DFT results

## BaSn2S5 [Pccn, No. 56]
revPBE results
volume per atom: 28.1 Å³/atom
expt.: volume 25.21 Å³/atom (293 K, diffraction)

## AgCd2GaS4 [Pmn21]
LDA results
volume per atom: 22.0 Å³/atom
expt.: volume 23.30 Å³/atom (293 K, diffraction)

## cubic Tl2O3
B3LYP results
volume per atom: 15.2 Å³/atom
expt.: volume 14.61 Å³/atom (diffraction)

## rhombohedral BiFeO3 [R3c, No. 161]
LAK results
volume per atom: 13.1 Å³/atom
expt.: volume 12.40 Å³/atom (10 K, diffraction)

## Mo2BC [Cmcm, No. 63]
HSE06+D3 results
volume per atom: 9.8 Å³/atom

## ThSi2-type BaGe2 [I41/amd]
RPBE results
volume per atom: 29.8 Å³/atom
expt.: volume 27.93 Å³/atom (diffraction)

## NaCl-type TmTe, 4f electrons treated as valence
revPBE results
volume per atom: 32.3 Å³/atom
expt.: volume 31.82 Å³/atom (diffraction)

## LiEuPSe4 [Ama2, No. 40]
BLYP results
remark: it relaxed far from the starting structure
volume per atom: 31.5 Å³/atom

## K2CuNbS4 [Fddd, No. 70]
PBE results
volume per atom: 27.5 Å³/atom
expt.: volume 26.50 Å³/atom (diffraction)

## Mn5Si3O12 garnet
r2SCAN results
volume per atom: 10.3 Å³/atom
expt.: volume 10.40 Å³/atom (diffraction)

## rock-salt TmAs
revPBE+D3 results
volume per atom: 22.5 Å³/atom
expt.: volume 23.28 Å³/atom (diffraction)

## rutile FeF2 [P42/mnm]
r2SCAN-L results
volume per atom: 12.1 Å³/atom
expt.: volume 12.17 Å³/atom (diffraction)

## α-TeO2 [P4_12_12, No. 92]
PBE results
volume per atom: 15.8 Å³/atom
expt.: volume 14.70 Å³/atom (diffraction)

## CsLu7S11 [Cmce, No. 64]
AM05 results
volume per atom: 24.8 Å³/atom
expt.: volume 25.13 Å³/atom (293 K, diffraction)

## Na2SO3 [P-3]
rVV10 results
volume per atom: 13.2 Å³/atom
expt.: volume 13.10 Å³/atom (diffraction)

## hexagonal P4O10 [R3c]
LDA results
volume per atom: 13.4 Å³/atom
expt.: volume 14.59 Å³/atom (diffraction)

## rhodochrosite (MnCO3) [R-3c]
PBEsol results
volume per atom: 10.0 Å³/atom
expt.: volume 10.28 Å³/atom (diffraction)

## antifluorite Mg2Pb
BEEF-vdW results
volume per atom: 28.5 Å³/atom
expt.: volume 26.62 Å³/atom (diffraction)

## Rh2O3 [R-3c]
SCAN results
volume per atom: 10.5 Å³/atom

## orthorhombic SiS2 [Ibam]
HSEsol results
volume per atom: 26.6 Å³/atom
expt.: volume 24.96 Å³/atom (diffraction)

## AlB2-type ScB2 [P6/mmm, No. 191]
SCAN results
volume per atom: 10.0 Å³/atom
expt.: volume 10.08 Å³/atom (diffraction)

## tetragonal BaWO4
LDA results
volume per atom: 15.7 Å³/atom

## LaPt [Cmcm]
revPBE results
volume per atom: 26.1 Å³/atom

## spinel MnFe2O4 [Fd-3m]
vdW-DF3-opt2 results
volume per atom: 10.5 Å³/atom
expt.: volume 10.96 Å³/atom (diffraction)